In experiments on unstrained LiFeP2O7 (P21), the volume is 11.51 Å³/atom (diffraction). With DFT-PBEsol, we obtain for LiFeP2O7 (P21) (+3% biaxial strain in the (001) plane) a mean atomic volume of 12.3 Å³ per atom.
In the lab, unstrained ZnO (P63mc) shows a volume of 11.90 Å³/atom (293 K, diffraction). Calculations on rock-salt ZnO (Fm-3m) (+1% biaxial strain in the (001) plane) with rigid-ion Morse (force field) yield a mean atomic volume of 9.2 Å³ per atom.
In the lab, HgTe (F-43m) shows a volume of 34.01 Å³/atom (diffraction). Calculations on wurtzite HgTe (P63mc) with PET-MAD-S 1.6 (machine-learned potential) yield a mean atomic volume of 35.6 Å³ per atom.
In the lab, Ag (Fm-3m) shows a volume of 17.06 Å³/atom (diffraction). Calculations on Ag (Fm-3m) with PET-OMat-S (machine-learned potential) yield a mean atomic volume of 17.9 Å³ per atom.
Experiment gives unstrained AgFeO2 (R-3m) a volume of 12.39 Å³/atom (diffraction). With PET-OMat-S (machine-learned potential), we obtain for the silver iron oxide AgFeO2 (R-3m, no. 166) (uniaxial [1-100] strain of +3%) (remark: doubtful) a mean atomic volume of 12.8 Å³ per atom.
With PET-OMat-S (machine-learned potential), we obtain for Sb2FeGaO6 (R3, no. 146) (-2% equibiaxial strain in (0001)) a mean atomic volume of 12.9 Å³ per atom.
With RPBE, we obtain for epsilon-FeSi (P213) a mean atomic volume of 11.2 Å³ per atom.
With PET-MAD-S 1.6 (machine-learned potential), we obtain for BaSrSi4 (P2/m) (+0.75% biaxial strain in the (010) plane) a mean atomic volume of 24.8 Å³ per atom.